Computed values

According to DFT-r2SCAN, TiVN2 (P4/mmm) has a formation energy per atom of -1.62 eV per atom. According to DFT-r2SCAN, Ag16Hg8Ge7IrS32 (P1) has a formation energy per atom of -0.27 eV per atom. At the r²SCAN+rVV10 level, TeSe4 (Cc) shows a formation energy per atom of 0.11 eV per atom. According to HSE06+D3, stannite Ag2CdGeSe4 has a formation energy per atom of -0.34 eV per atom. At the HSE06+D3 level, OsW7S16 (Cm) shows a formation energy per atom of -0.77 eV per atom. At the DFT-r2SCAN level, ZrMo3B2C2 (Amm2) shows a formation energy per atom of -0.49 eV per atom. At the DFT-r2SCAN level, Mg7Zn56GeO64 (Cm) shows a formation energy per atom of -1.76 eV per atom. According to DFT-r2SCAN, Pd4Cu3Ga2 (I4/mmm) has a formation energy per atom of -0.38 eV per atom. At the DFT-r2SCAN level, PbPtSe (P2_13) shows a formation energy per atom of -0.46 eV per atom. At the r²SCAN+rVV10 level, KLuZnTe3 (Cmcm) shows a formation energy per atom of -1.22 eV per atom. According to DFT (LDA), Sc4Mg3Cu (P4/mmm) has a formation energy per atom of -0.08 eV per atom. At the r²SCANh level, orthorhombic CaZrO3 shows a formation energy per atom of -3.62 eV per atom. In experiments on CaZrO3 (Pnma), the formation enthalpy is -1767 kJ/mol (298 K, Kubaschewski's thermochemical tables). At the DFT-PBEsol level, Ti3Cd3O (Fd-3m) shows a formation energy per atom of -0.69 eV per atom. According to DFT-PBEsol, Heusler LuCu2In has a formation energy per atom of -0.32 eV per atom. According to DFT-r2SCAN, Li7Nb12O24 (P-1) has a formation energy per atom of -2.60 eV per atom. According to HSE06+D3, hexagonal InGaO3 (P6_3/mmc) has a formation energy per atom of -1.87 eV per atom. According to r²SCAN+rVV10, Pr2C2S (C2/m) has a formation energy per atom of -1.18 eV per atom. At the DFT-r2SCAN level, CaNi2SiP (P4/nmm) shows a formation energy per atom of -0.82 eV per atom. According to r²SCAN+rVV10, columbite-type CdTa2O6 has a formation energy per atom of -2.79 eV per atom. At the DFT-r2SCAN level, HfTi2Mn (Immm) shows a formation energy per atom of -0.06 eV per atom. At the r²SCAN+rVV10 level, NbSiTe6 (C2/m) shows a formation energy per atom of -0.21 eV per atom. At the DFT-HSE06 level, Sr3Nd4O9 (Cc) shows a formation energy per atom of -3.14 eV per atom. At the DFT-PBEsol level, Th5Tc3 (P63/mcm) shows a formation energy per atom of -0.13 eV per atom. At the DFT-r2SCAN level, Lu4Al2O9 (P2_1/c) shows a formation energy per atom of -3.66 eV per atom.